First-principles data

## elpasolite AgBiBr6Cs2
optB86b-vdW results
isotropic modulus of rigidity: 10.0 GPa
aggregate Young's modulus: 26.7 GPa
polycrystalline Poisson's ratio ν: 0.331
C11: 45.9 GPa
C12: 16.5 GPa
C13: 16.5 GPa
experiment: Young's modulus = 22.6 GPa, C11 = 40.2 GPa (single crystal, 293 K, Brillouin light scattering), C12 = 19.4 GPa (single crystal, 293 K, Brillouin light scattering)

## monoclinic LaO4V
hybrid DFT (HSE06) results
cell volume per atom: 13.9 Å³ per atom
experiment: volume = 13.91 Å³/atom (diffraction)

## beta-Ag2MoO4
HSEsol results
NAC-corrected ω_max at Γ: 921 cm-1

## double perovskite AlCa2NbO6
RPBE results
high-frequency dielectric constant: 4.56

## rock-salt SYb (Fm-3m, #225)
BEEF-vdW results
computed band gap E_g: 0.00 eV
experiment: optical gap = 0.98 eV (optical spectroscopy)

## orthorhombic Ga2GeS6Sn (Fdd2, #43)
DFT-PBE results
E_form: -0.50 eV/atom

## Pb2V2O5(SeO3)2 (P-1)
HSEsol results
computed band gap E_g: 3.72 eV
experiment: Pb2V2O5(SeO3)2 (triclinic): band gap = 2.39 eV

## URu2Si2 (I4/mmm)
revTPSS results
E_form: -0.70 eV/atom

## Cr2GaC (P63/mmc)
r²SCAN+D3 results
cell volume per atom: 11.7 Å³ per atom

## Nb2SnC MAX phase (P63/mmc)
DFT (r2SCAN) results
isotropic modulus of rigidity: 83.5 GPa
aggregate Young's modulus: 215 GPa
polycrystalline Poisson's ratio ν: 0.290
C11: 262 GPa
C12: 104 GPa
C13: 136 GPa
experiment: Young's modulus = 216 GPa (211 MAX phase)

## hexagonal WC (P-6m2)
DFT (r2SCAN) results
C33: 1002 GPa
C44: 317 GPa
C66: 248 GPa
experiment: C33 = 972 GPa (single crystal, ultrasonic pulse-echo), C44 = 328 GPa (single crystal, ultrasonic pulse-echo)

## C1b MnPtSn
MS2 results
unit-cell edge length a: 6.181 Å
experiment: a = 6.25 Å (cubic half-Heusler, 300 K, powder XRD)

## scheelite-type MoO4Pb
r²SCAN+D3 results
remark: D3 may have made this false
high-frequency dielectric constant: 4.99

## wurtzite-stannite CdCu2S4Si
r²SCANh results
computed smallest direct band-gap energy E_g,dir: 2.18 eV
experiment: band gap = 2.45 eV (orthorhombic)

## AlB2-type B2Mg
PBE0 results
E_form: -0.12 eV/atom
experiment: formation enthalpy = -55.66 kJ/mol, or -0.1923 eV/atom (calorimetry)

## tetragonal AsFe2 (P4/nmm, #129)
r²SCAN0 results
E_form: -0.13 eV/atom